Calculated properties

Task: estimate the HSE06 hybrid DFT result for a two-dimensional crystal of molybdenum(IV) telluride [No. 186] (2 layers).
Answer: computed lowest direct band-gap energy E_dir 1.493 eV
Experiment gives bulk MoTe2 (P63/mmc) a smallest direct gap of 1.03 eV (room-temperature photoluminescence).

Q: What does r²SCAN+rVV10 give for the (101) surface of Ni4Cu5 [I4/mmm] (9.5 Å film) (remark: doubtful: it includes the strain energy of another functional's geometry)?
A: The γ_surf is 2.51 J/m2.

Task: estimate the r2SCAN meta-GGA result for N substituting for O (site 3 of 4) in SrZrGe2O7 [C2] (1 in 21).
Answer: net magnetic moment of the simulation cell (spin only) 1 μ_B and maximum local spin moment 0.662 μ_B

Q: What does DFT (PBEsol) give for LiLuS2 [No. 166]?
A: The bulk modulus K is 55 GPa.

Q: What does DFT (PBEsol) give for the Vac_Li× defect (3-fold site) in anticotunnite dilithium sulfide (48-atom cell)?
A: The computed largest gap near EF is 3.829 eV and the computed HOMO-LUMO energy gap ΔEHL is 0.000 eV.

Q: What does r²SCAN+D3(BJ) give for digallium pentatelluride [No. 36]?
A: The direction-averaged hole mass mh (harmonic mean) is 0.500 m0.

Q: What does DFT (PBEsol) give for the (100) face of Pt4Pd4Bi [No. 139] (12.7 Å film)?
A: The electron work function is 4.90 eV.

Task: estimate the DFT (PBEsol) result for Co5GaAl4 [No. 123].
Answer: average DOS within approximately ±0.2 eV of the Fermi level 0.502 states/eV per atom, isotropic shear modulus μ (Hill approximation) 114.8 GPa, Young's modulus (Voigt–Reuss–Hill average) 288.0 GPa, second-order elastic constant C11 299.5 GPa, second-order elastic constant C12 144.5 GPa and second-order elastic constant C13 142.4 GPa

Q: What does HSE06 hybrid DFT give for the Vac_As× defect in In3GaP3As [No. 156] (32-atom cell)?
A: The computed largest gap near EF is 0.376 eV and the computed HOMO-LUMO energy gap ΔEHL is 0.000 eV.

Task: estimate the rMS-RPBEl result for the Ga_Pt defect (site 1 of 2) in a sheet of HfTiPt2Se8 (1 in 4).
Answer: computed largest gap near EF 0.718 eV and computed HOMO-LUMO energy gap ΔEHL 0.000 eV

Task: estimate the DFT (PBEsol) result for the (100) face of Ba2Ag2CoO2Se2 [No. 139] (8.1 Å film) (remark: doubtful).
Answer: average DOS within approximately ±0.2 eV of the Fermi level 0.302 states/eV per atom

Task: estimate the DFT (PBEsol) result for the (110) face of platinum [No. 139] (21.3 Å film).
Answer: γ_surf 1.76 J/m2
Measurements on Pt (Fm-3m) find a mean surface energy of 2.28 J/m² (solid at melting point).

Q: What does HSE06 hybrid DFT give for the As_i× defect in In4GaAsSb4 [No. 160] (30-atom cell, from the pure elements) (remark: doubtful: it includes the strain energy of another functional's geometry)?
A: The defect formation energy is 2.28 eV.

Q: What does DFT-LDA give for the Vac_Pd× defect (12-fold site) in NpPd5Al2 [No. 69] (32-atom cell, from the pure elements)?
A: The defect formation energy is 2.04 eV.

Q: What does r²SCAN+rVV10+SOC give for Sc3Au2Cu [No. 123] (remark: doubtful: it includes the strain energy of another functional's geometry)?
A: The formation energy from the elements is -0.69 eV atom⁻¹.

Task: estimate the DFT (PBEsol) result for a (010)-oriented slab of Fe2Zr3Si4 (about 8 Å thick (on the ordered crystal's own axes)).
Answer: a 7.494 Å, cell length b 9.811 Å, mean distance to the closest neighbouring atom 2.411 Å and z_max − z_min of the atomic positions 6.039 Å

Task: estimate the HSE06 hybrid DFT result for the Si_Ga defect in InGaS2 [No. 140] (1 in 8).
Answer: average DOS within approximately ±0.4 eV of the Fermi level 0.044 states/eV per atom

Task: estimate the r²SCAN+rVV10 result for the (11-20) surface of kotulskite (PdTe) [P63/mmc] (12.5 Å film).
Answer: electron work function 4.83 eV

Q: What does DFT (PBEsol) give for CrAu8 [No. 139]?
A: The lowest Γ-point phonon frequency excluding acoustic modes (imaginary reported as negative) is 65.07 cm⁻¹.

Task: estimate the BEEF-vdW result for Ti6PtIn [Pm-3].
Answer: average DOS within approximately ±0.4 eV of the Fermi level 1.272 states/eV per atom

Task: estimate the TM result for the (0001) surface of PtCu3 [P63/mmc] (10.6 Å film) (remark: doubtful: it includes the strain energy of another functional's geometry).
Answer: γ_surf 1.96 J/m2

Q: What does HSE06 hybrid DFT give for Ba3SrFe2O9 [No. 164] (remark: not the ground state)?
A: The computed largest gap near EF is 1.222 eV, the computed HOMO-LUMO energy gap ΔEHL is 1.222 eV and the maximum local spin moment is 2.800 μ_B.

Task: estimate the HISS result for CaAl2Te4 [No. 66].
Answer: computed largest gap near EF 2.397 eV and computed HOMO-LUMO energy gap ΔEHL 2.397 eV

Q: What does r²SCAN+rVV10 give for TaTi4C5 [No. 87]?
A: The average DOS within approximately ±0.4 eV of the Fermi level is 0.198 states/eV per atom.

Q: What does DFT (PBEsol) give for La3NiCu3 [No. 12]?
A: The formation energy from the elements is -0.18 eV atom⁻¹.

Q: What does SCAN give for the (10-10) face of Ba2SrS3 [No. 164] (11.4 Å film)?
A: The VBM depth below vacuum is 3.83 eV.

Task: estimate the SevenNet-0 (machine-learned potential) result for the (110) face of Pb4SSe2Te [No. 123] (9.2 Å film).
Answer: γ_surf 0.15 J/m2

Task: estimate the optB88-vdW result for the (110) face of Pd4Te [No. 114] (15.2 Å film).
Answer: average DOS within approximately ±0.2 eV of the Fermi level 0.795 states/eV per atom

Task: estimate the r²SCAN+SOC result for V3W3N4 [No. 99].
Answer: average DOS within approximately ±0.4 eV of the Fermi level 0.469 states/eV per atom

Task: estimate the HSE06 hybrid DFT result for a (100)-oriented slab of Mn2Ga5 (about 9 Å thick, with Al for the outermost Ga).
Answer: magnetic moment per atom 0.93 μB per atom

Task: estimate the LDA+U result for SnGeBi2Te5 [No. 160].
Answer: computed largest gap near EF 0.222 eV and computed HOMO-LUMO energy gap ΔEHL 0.222 eV

Q: What does r2SCAN meta-GGA give for the (001) surface of BaWO4 [P21/m] (21.8 Å film)?
A: The VBM depth below vacuum is 6.51 eV.